First-principles data

| crystal | space group | case | method | remark | result | lab value |
|---|---|---|---|---|---|---|
| trigonal N2PbSi | P3m1 | biaxially strained by -1% in the (0001) plane | PBE+D3(BJ) | - | computed energy band gap 0.8 eV | - |
| orthorhombic NbO8Ta2Ti | Cmm2 | - | WC | doubtful: it includes the strain energy of another functional's geometry | E_f -2.8 eV atom⁻¹ | - |
| rocksalt CNb | - | biaxially strained by +2.25% in the (001) plane | PET-OMat-S (machine-learned potential) | - | mean atomic volume 12 Å^3/atom | unstrained CNb (Fm-3m): volume = 11.16 Å³/atom (diffraction) |
| rhombohedral Ge2S6Sb2Sn | R3m | - | rev-vdW-DF2 | - | electronic DOS in a window of about ±0.4 eV centered on the Fermi energy 0.195 states/eV per atom | - |
| orthorhombic HfO8TiZr2 | C222 | biaxially strained by -2% in the (001) plane | PBEsol | - | mean atomic volume 13 Å^3/atom | - |
| cubic Ca3Cl3P | Pm-3m | - | HSE06 | - | computed energy band gap 2.8 eV | - |
| CaCdPb | P-62m | - | LDA | - | mean atomic volume 26 Å^3/atom | - |
| orthorhombic Cd3SiTe | Pmmm | - | WC | doubtful: it includes the strain energy of another functional's geometry | E_f 0.2 eV atom⁻¹ | - |
| trigonal GdLaO3 | P3m1 | - | LDA | - | E_f -3.8 eV atom⁻¹ | - |
| orthorhombic Cu4FeMn2Pt | Pmm2 | - | PBEsol | - | E_f 0.1 eV atom⁻¹ | - |
| trigonal AlAs3Ga2 | P3m1 | biaxially strained by -2.4% in the (10-10) plane | GW (G0W0@PBE) | - | computed lowest direct band-gap energy E_dir 1.296 eV | - |
| orthorhombic GeO4Zr | Cmmm | - | PBEsol | - | lowest q = 0 optical phonon frequency ν_opt (minus sign if imaginary) 122.7 1/cm; average high-frequency dielectric constant 4.937; directionally averaged long-wavelength refractive index 2.222 | - |